Calculated properties

Compound & Functional & B0 [GPa] & observed \\
\hline
Cu3Au-type Ir3Hf & r²SCAN+rVV10 & 311 & bulk modulus 297.9 GPa (sound velocity) \\